Computed values

Li3Mg3SbAs2 [Imm2] by r2SCAN+rVV10 → bulk modulus 47 GPa
CoAs [Pnma], (001) surface by r2SCAN → work function 4.98 eV
Ru2MnIn [Fm-3m] by r2SCAN → magnetic moment 0.00 μ_B/atom
Rb4Y2CdHfO8 [Cmce] by r2SCAN+rVV10 → bulk modulus 94 GPa
Ca3Ga2Te2O12 [I-42d] by r2SCAN → bulk modulus 111 GPa
Sc2Ir3Al9 [Cmcm] by r2SCAN → ΔEf -0.90 eV atom⁻¹
Si2TeO7 [Pa-3] by HSE06 → calculated bandgap energy 4.87 eV
FeVO4 [P-1] by r2SCAN+U → ΔEf -2.05 eV atom⁻¹
Fe4Sb5Te3 [P1] by r2SCAN → modulus of elasticity in shear 53 GPa, E-modulus 122 GPa
MoZn4In7Sn4Sb15I [P1] by HSE06 → calculated min. direct gap 0.63 eV
SrPr2Lu2O7 [P2_1] by r2SCAN (remark: 4f moments left out) → magnetic moment 0.00 μ_B/atom
CrSnTe2 [R-3m] by r2SCAN+rVV10 → maximum local magnetic moment 3.83 Bohr magnetons, magnetization 0.43 T, abs(P(EF)) 93 %, min(E_non-FM) − EFM 91 meV per magnetic atom
K8OsTa7O23N [P4mm] by r2SCAN → average volume per atom 12.7 Å³ per atom
Cu2NiSiS4 [Fmm2] by HSE06 → calculated min. direct gap 1.53 eV, ρ 3.96 g cm⁻³, decomposition energy ΔEd (compound minus competing phases) 7 meV/atom
Au3GaAl8 [Pm-3m] by r2SCAN → modulus of elasticity in shear 52 GPa, E-modulus 134 GPa
Tl2Se [P63/mmc], (0001) surface by r2SCAN+rVV10 → VBM depth below vacuum 3.94 eV
ZnBe2O3(116) [I-4m2] by r2SCAN → VBM depth below vacuum 6.45 eV
Y3Sc2Ge3 [P6_3/mcm] by r2SCAN (remark: the magnetic order is undecided) → maximum local magnetic moment 0.15 Bohr magnetons, magnetization 0.04 T, abs(P(EF)) 19 %, min(E_non-FM) − EFM 3 meV per magnetic atom
RaSnO3 [Pm-3m] by HSE06 with spin-orbit coupling → HSE06 band gap including spin-orbit coupling 2.12 eV, ΔSO (HSE06+SOC) 0.029 eV, HSE06 spin splitting at the valence band maximum 0.000 meV, linear spin-splitting coefficient at the valence band maximum (HSE06) 0.00 eV Å, Rashba character of the spin texture around the valence band maximum in HSE06 0.00 %, conduction-band-edge spin splitting calculated with HSE06 0.000 meV
CaAlBO4 [Pnma] by r2SCAN → average volume per atom 10.1 Å³ per atom; vs observed: CaAlBO4 (Ccc2): volume = 12.89 Å³/atom (diffraction)
ScRhGe [Pnma], elements: metals by r2SCAN → lowest antisite pair formation energy 2.89 eV
Bi4Nb10WTcO36 [P-1] by r2SCAN → magnetic moment 0.00 μ_B/atom
As4S4(112) [C2/c] by r2SCAN+rVV10 → surface formation energy 0.18 J/m2
Sc2Ti3C2N3 [I4/mmm] by r2SCAN → magnetic moment 0.00 μ_B/atom
Sr23HgSi8O40 [P2] by r2SCAN → optical dielectric constant calculated with r2SCAN 3.26
Sr5EuYAl(BO3)6 [P1] by r2SCAN → ΔEf -3.14 eV atom⁻¹
RbCu3Ni4(P2O6F)(P2O7)3 [P1] by r2SCAN+U → bulk modulus 86 GPa
Mn2Co11Pt7 [P-1] by r2SCAN → magnetic moment 1.58 μ_B/atom
SrPbTi2O6 [I4mm] by HSE06 → calculated min. direct gap 3.59 eV, calculated Eg^SOC 3.20 eV; vs observed: Pb0.5Sr0.5TiO3 (alloy): optical gap = 3.55 eV (film)
Ni2CrCl6 [C2/m] by r2SCAN+U+rVV10 → ρ 3.39 g cm⁻³, decomposition energy ΔEd (compound minus competing phases) 31 meV/atom
Li2GeSe3 [Cmc2_1], start: r²SCAN by GW (G0W0 from r2SCAN) → calculated bandgap energy 3.14 eV
SrTa2O6 [P-31m] by r2SCANh → ΔEf -3.27 eV atom⁻¹